First-principles data

Rh$_{3}$Pt$_{6}$ZnCd$_{2}$ (space group C2/m) by r²SCAN -> mean distance from Zn to its 12 nearest neighbours 2.757 Å, mean distance from Cd to its 12 nearest neighbours 2.791 Å
In$_{7}$PAs$_{6}$ (space group R3m), at 2 GPa by HISS+SOC -> theoretical smallest direct gap 0.977 eV
ordered Na$_{0.5}$Li$_{0.5}$TaS$_{2}$ (space group P$\bar{3}$m1) by PBEsol -> formation energy -1.31 eV per atom
Sr$_{3}$SiO (space group Imma) by r²SCAN -> formation energy -1.49 eV per atom
Ag$_{4}$IrCu (space group I422) by r²SCAN -> lowest optical phonon at the zone centre (negative if imaginary) 33.55 cm⁻¹
MgZn$_{2}$C$_{3}$N$_{6}$ (space group C2/m) by LDA -> hole mass (harmonic mean over directions) 0.856 m_e
PtPdCoNi$_{3}$ (space group R3m) by PBEsol+DMFT -> largest lasting moment of a d shell in the paramagnet 1.491 μB, largest instantaneous moment of a d shell 1.830 μB, mass enhancement of the quasiparticles 3.070
SbAs$_{3}$N$_{4}$O$_{4}$ (space group P1) by LDA -> mean electron effective mass 0.55 electron masses
SrPbCl4 (space group R-3m), 1 + 1 superlattice by PBEsol -> birefringence (extraordinary less ordinary index) -0.016
Ti4TaRu3Al2 (space group P4mm) by HISS -> density of states within about 0.2 eV of the Fermi level 0.745 states/eV per atom
BaMn$_{2}$P$_{2}$ (space group P$\bar{3}$m1) by r²SCAN (remark: doubtful: it relaxed to a cell whose proportions differ from the given one's by over 8%; without LO-TO splitting) -> highest zone-center phonon frequency 271 cm⁻¹
CoPd$_{5}$ (space group P$\bar{6}$2m), +2.25% biaxial strain parallel to (10$\bar{1}$0) by r²SCAN (remark: doubtful: the cell isn't fully relaxed) -> density of states within about 0.2 eV of the Fermi level 1.031 states/eV per atom, spin polarisation near the Fermi level -63.20 %, largest spin moment on one atom 2.447 μB, energy relative to the unstrained cell 9.015 meV/atom, mean in-plane stress, positive in tension 5.741 GPa
Cs$_{2}$KInI$_{4}$ (space group P2/m) by mBEEF -> mean electron effective mass 0.68 electron masses
CaSn$_{2}$ (space group P$\bar{3}$m1) by optPBE-vdW -> shear modulus (Hill average) 17.02 GPa, Young's modulus (Hill average) 44.14 GPa, elastic constant C11 68.80 GPa, elastic constant C12 30.06 GPa, elastic constant C13 24.07 GPa, elastic constant C33 42.85 GPa
CsYHgF$_{6}$ (space group P312) by LDA -> volume 20.4 Å³ per atom
Ca$_{4}$AsSeSCl (space group I$\bar{4}$m2), -0.5% strain applied along the [100] axis by PBEsol (remark: without LO-TO splitting) -> highest zone-center phonon frequency 226 cm⁻¹
ordered Cs$_{0.25}$Rb$_{0.5}$K$_{0.25}$H (space group Cmmm) by OFR2 -> mean electron effective mass 0.52 electron masses
NiCo$_{2}$In$_{3}$ (space group P4/mmm) by r²SCAN (remark: doubtful) -> volume 15.1 Å³ per atom
Sr2CaFe3Si6 (space group C2/m) by r²SCAN -> formation energy -0.27 eV per atom
1T-platinum disulfide (space group P$\bar{3}$m1), -3% biaxial strain parallel to (10$\bar{1}$0) by SCAN+rVV10 -> volume 18.0 Å³ per atom [expt.: unstrained PtS2 (P-3m1): volume = 18.26 Å³/atom (diffraction)]
ordered Ge$_{1.5}$Si$_{1.5}$C (space group Pmm2), at 3 GPa by r²SCAN (remark: without LO-TO splitting) -> highest zone-center phonon frequency 650 cm⁻¹
FrCs$_{2}$TaO$_{4}$ (space group I$\bar{4}$2m) by r²SCAN -> volume 26.4 Å³ per atom
Zr$_{2}$GeSi$_{2}$ (space group C2/c) by PBEsol -> bulk modulus 131 GPa
ordered Ga$_{0.2}$Al$_{0.8}$Sb$_{0.6}$As$_{0.4}$ (space group R3m) by WC (remark: doubtful: it includes the strain energy of another functional's geometry) -> formation energy -0.21 eV per atom
MgCdInBi (space group Pmmm) by LDA (VWN) -> density of states within about 0.4 eV of the Fermi level 0.410 states/eV per atom
Li$_{2}$AuSi (space group F$\bar{4}$3m) by r²SCAN -> volume 13.8 Å³ per atom
BeCd$_{4}$S$_{2}$Te$_{3}$ (space group R3m) by r²SCAN -> lowest optical phonon at the zone centre (negative if imaginary) 21.20 cm⁻¹, mean lattice thermal conductivity at 300 K 2.765 W/(m K), lattice thermal conductivity across the c axis at 300 K 3.319 W/(m K), mean lattice thermal conductivity at 300 K with a single isotope of each element 2.807 W/(m K)
ordered WSi$_{0.5}$Ge$_{0.5}$ (space group Pmmm) by PBEsol -> bulk modulus 221 GPa
B$_{2}$NP (space group Pmn2$_{1}$) by GW (G₀W₀@HSE06) -> theoretical smallest direct gap 1.864 eV
Hf$_{3}$B$_{4}$ (space group Immm) by r²SCAN -> volume 11.6 Å³ per atom
Li2O (space group Fm-3m), +3% uniaxial strain along [001] by r²SCAN+D4 -> theoretical smallest direct gap 6.035 eV
AgPdCuSn (space group I$\bar{4}$m2) by HSE06 -> theoretical band gap 0.00 eV